{"compound": "Zr₃AlO", "space_group": "Pm-3m", "method": "DFT-r2SCAN", "calculated band gap [eV]": 0.00}
{"compound": "MnFe₄CoRh₂", "space_group": "P4mm", "method": "DFT-r2SCAN", "calculated band gap [eV]": 0.00}
{"compound": "KTO", "space_group": "R-3", "method": "DD-RSH-CAM with spin-orbit coupling", "calculated band gap [eV]": 8.19, "measured": "KTaO3 (perovskite, Pm-3m): band gap 3.5 eV"}
{"compound": "aluminum antimonate", "space_group": "I4₁md", "method": "DFT-HSE06", "calculated band gap [eV]": 3.46}
{"compound": "BeGeN₂", "space_group": "P3m1", "method": "DFT-HSE06", "calculated band gap [eV]": 3.62, "measured": "BeGeN2 (Pmc21): band gap 4.9 eV (powder, diffuse reflectance)"}
{"compound": "W₅O₁₂", "space_group": "P2₁", "method": "DFT-HSE06", "calculated band gap [eV]": 0.00}
{"compound": "DyScRu₂Os₂Si₂C₂", "space_group": "Amm2", "method": "DFT-r2SCAN", "remark": "4f levels left out", "calculated band gap [eV]": 0.00}
{"compound": "indium tellurate", "space_group": "P321", "method": "DFT-HSE06", "calculated band gap [eV]": 3.16}
{"compound": "CaCdHf₂O₆", "space_group": "P2₁/m", "method": "DFT-HSE06", "calculated band gap [eV]": 5.02}
{"compound": "Y₂O₂(O₂)", "space_group": "P2₁/c", "method": "G0W0 with spin-orbit coupling", "calculated band gap [eV]": 5.77}
{"compound": "Li₂TaIr₄Al", "space_group": "P4/mmm", "method": "DFT-PBEsol", "calculated band gap [eV]": 0.00}
{"compound": "GeSi₂O₆", "space_group": "C2", "method": "DFT-r2SCAN", "calculated band gap [eV]": 5.58}
{"compound": "Ca₄Ag₄Bi₂O₉", "space_group": "P-3", "system": "spin-restricted", "method": "DFT-r2SCAN", "calculated band gap [eV]": 0.00}
{"compound": "Hf₂TiHg₃B₄", "space_group": "P-3m1", "method": "DFT-PBEsol", "calculated band gap [eV]": 0.00}
{"compound": "Ta₃MoNi₂B₄", "space_group": "Amm2", "method": "DFT-r2SCAN", "calculated band gap [eV]": 0.00}
{"compound": "V₅CuB₆", "space_group": "Amm2", "method": "DFT-r2SCAN", "calculated band gap [eV]": 0.00}
{"compound": "Y₂BiInTa₂O₁₂", "space_group": "P2/c", "method": "DD-RSH-CAM with spin-orbit coupling", "calculated band gap [eV]": 3.66}
{"compound": "Tl2Cu2ZrTiTe6", "space_group": "C2/m", "method": "DFT-PBEsol", "calculated band gap [eV]": 0.00}
{"compound": "lutetium scandate", "space_group": "R3c", "method": "DD-RSH-CAM with spin-orbit coupling", "calculated band gap [eV]": 7.59}
{"compound": "NH4NaLi2Lu3Be2F17", "space_group": "P31c", "method": "an optimally tuned hybrid with spin-orbit coupling", "calculated band gap [eV]": 12.33}
{"compound": "Al₂VO₄", "space_group": "Imma", "method": "DFT-r2SCAN", "calculated band gap [eV]": 1.27}
{"compound": "Ni₄Hg₂ZnAl₂", "space_group": "I4/mmm", "method": "DFT-r2SCAN", "calculated band gap [eV]": 0.00}
{"compound": "SrLa₄AcGa₅HfO₁₈", "space_group": "P3", "method": "DFT-HSE06", "calculated band gap [eV]": 5.66}
{"compound": "PbGe₇O₁₆", "space_group": "Cmmm", "method": "DFT-HSE06", "calculated band gap [eV]": 2.75}